B31 NiSi was studied in PBE, where its volume equals 12.2 Å3/atom. Experiment gives it a volume of 12.15 Å³/atom (diffraction). F substituting for C in hexagonal WC (space group P-6m2) (under -1.5% of biaxial strain in the (0001) plane, 1 in 18) was studied in PBEsol, where its average DOS within approximately ±0.4 eV of the Fermi level equals 0.185 states/eV per atom. Ru3Al (space group Fm-3m, no. 225) was studied in LDA, where its length of lattice vector a equals 5.974 Å. Within PBE, antimony at the germanium position (Sb(Ge)) (site 2 of 4) in Ti9WGe6 (space group Amm2, no. 38) (sublattice concentration 1/12) is found to have a length of lattice vector a of 5.202 Å, a b lattice parameter of 12.98 Å, a c of 7.721 Å, an avg. dopant–NN distance (11 neighbors) of 2.824 Å and a relative change in mean atomic volume of 1.449 %. PbCl2(110) (space group Fm-3m, no. 225) (12.2 Å thick film) was studied in RPBE, where its ionization potential equals 6.41 eV. The neutral indium vacancy (V(In)) (site 1 of 3) in In3Al2P3As2 (space group Cm, no. 8) (30-atom supercell, elemental reference states) was studied in PBE+D3(BJ) (remark: doubtful: it includes the strain energy of another functional's geometry), where its formation enthalpy equals 3.44 eV. Within r²SCAN, TiHfCN(11-20) (space group R3m, no. 160) (4.7 Å thick film) is found to have an E_surf of 3.50 J/m². Within r2SCAN+rVV10, 1T-VTe2 (space group P-3m1) is found to have an average DOS within approximately ±0.2 eV of the Fermi level of 0.640 states/eV per atom, a mean Fermi velocity ⟨v_F⟩ of 2.658 10⁵ m/s, a spin polarization P close to the Fermi level of 72.35 % and a largest single-site spin moment (m_max) of 1.513 Bohr magnetons. Within PBE0, the neutral indium vacancy (V(In)) in InAl3O6 (space group R3, no. 146) (simulation box of 40 atoms) is found to have a theoretical widest band gap in the vicinity of the Fermi level of 3.518 eV, a theoretical ε(lowest unoccupied) − ε(highest occupied) of 1.607 eV, a cell spin magnetic moment of 3 Bohr magnetons and a largest single-site spin moment (m_max) of 0.636 Bohr magnetons. Within MACE-MPA-0+D3(BJ) (machine-learned potential), rock-salt AgCl(001) (space group Fm-3m, no. 225) (14.0 Å thick film) is found to have an E_surf of 0.37 J/m². Within HSE06@PBE, zinc-blende SiGe(110) (hydrogen-terminated film, 4.0 Å thick) is found to have a theoretical smallest direct gap of 2.931 eV. Within optB86b-vdW, HfZr2N3(001) (space group Immm, no. 71) (14.4 Å thick film) is found to have an average DOS within approximately ±0.2 eV of the Fermi level of 0.384 states/eV per atom.